DFT results

CdCs$_2$Ge$_3$Se$_8$ (space group P2$_1$2$_1$2$_1$, orthorhombic), on the r2SCAN+rVV10 structure; G0W0 from r²SCAN; calculated least direct gap 2.94 eV; vs experiment: band gap 2.49 eV (orthorhombic)
AlNdGe (space group I4$_1$md, tetragonal); RPBE; longitudinal speed of sound 4.81 km/s; transverse speed of sound 2.86 km/s; Debye temperature 330 K
ilmenite NiTiO3 (space group R-3); revTPSS; spin moment of Ni 1.54 μB; vs experiment: ordered moment 2.25 μB (ilmenite, for Ni)
alpha-Sc; HSE; bulk modulus 60 GPa; vs experiment: bulk modulus 56.6 GPa (hexagonal)
CaCu5-type Ni$_5$La (space group P6/mmm, hexagonal); r²SCAN+rVV10; elastic constant C33 292 GPa; elastic constant C44 69.1 GPa; elastic constant C66 52.9 GPa; vs experiment: C33 230 GPa (hexagonal), C44 59.9 GPa (hexagonal)
InTiNi$_2$ (space group Fm$\bar{3}$m, cubic); r²SCANh; lattice constant a 6.048 Å; vs experiment: a = 6.099 Å (Cu2MnAl type)
CdEuGeSe$_4$ (space group Ama2, orthorhombic); r²SCAN0; spin moment of Eu 6.96 μB
monoclinic Cu$_2$GeS$_3$ (space group Cc, monoclinic), on the r2SCAN structure; r²SCAN0; calculated least direct gap 2.04 eV; vs experiment: band gap 1.59 eV (exciton photoluminescence)